YAlCO (#166), neutral Al antisite on the Y site (next to 6 O), 32 atoms per supercell
functional: optB88-vdW
calculated maximum gap around the Fermi energy: 0.485 eV
calculated E_LUMO − E_HOMO: 0.485 eV

Pt₄PdNi₃Ge₈ (#8), Co at the Ni position (site 3 of 3), on 1 of 6 sublattice sites
functional: HSE06
energy of substitution: 0.55 eV

Ni₂AuIn₂(100) surface (#127), 10.3 Å slab
functional: r2SCAN
calculated bandgap energy: 0.00 eV

Y2Pt3PdGe4 (P-4m2), neutral Pt vacancy (4-fold site), 30-atom cell
functional: r2SCAN+D3(BJ)-ATM
electronic density of states near the Fermi level (within about 0.4 eV): 0.458 states/eV per atom

alpha-trizinc diphosphide (#137), Bi at the Zn position (site 3 of 3), on 1 of 24 sublattice sites
functional: r2SCAN
calculated E_LUMO − E_HOMO: 0.000 eV

Sc₅BiSe₄(100) surface (#71), 7.8 Å slab
functional: SevenNet-0 (machine-learned potential)
specific surface energy: 0.68 J m⁻²

Au₂Ag₃Zn₆, film, in (001) orientation,, approximately 10 Å thick, indexed in the ordered unit cell, with Hg on the outermost Au sites
functional: r2SCAN
remark: doubtful
electronic density of states near the Fermi level (within about 0.2 eV): 0.326 states/eV per atom

magnesium metagermanate ilmenite, C at the Ge position, on 1 of 8 sublattice sites
functional: GW (G0W0@HSE06)
calculated maximum gap around the Fermi energy: 6.362 eV
calculated E_LUMO − E_HOMO: 6.362 eV
experimental value: undoped MgGeO3 (Pbca): optical gap = 5.68 eV (polycrystal, 295 K, diffuse reflectance)

In7GaAs8 (P2), Si substituting for As (site 4 of 4), 1 in 16
functional: MS0
remark: doubtful: it includes the strain energy of another functional's geometry
energy of substitution: 1.64 eV

Ta₂Nb₂Ru(001) surface (#139), 16.3 Å slab
functional: AM05
WF: 3.25 eV

K₂MgSnTe₄(100) surface (#121), 8.6 Å slab
functional: r2SCAN
E_vac − E_CBM: 4.01 eV

Ga4BiSb3 (P-43m)
functional: PET-MAD-S 1.6 (machine-learned potential)
ΔE_mix vs. F-43m GaSb and F-43m GaBi: 7.104 meV per atom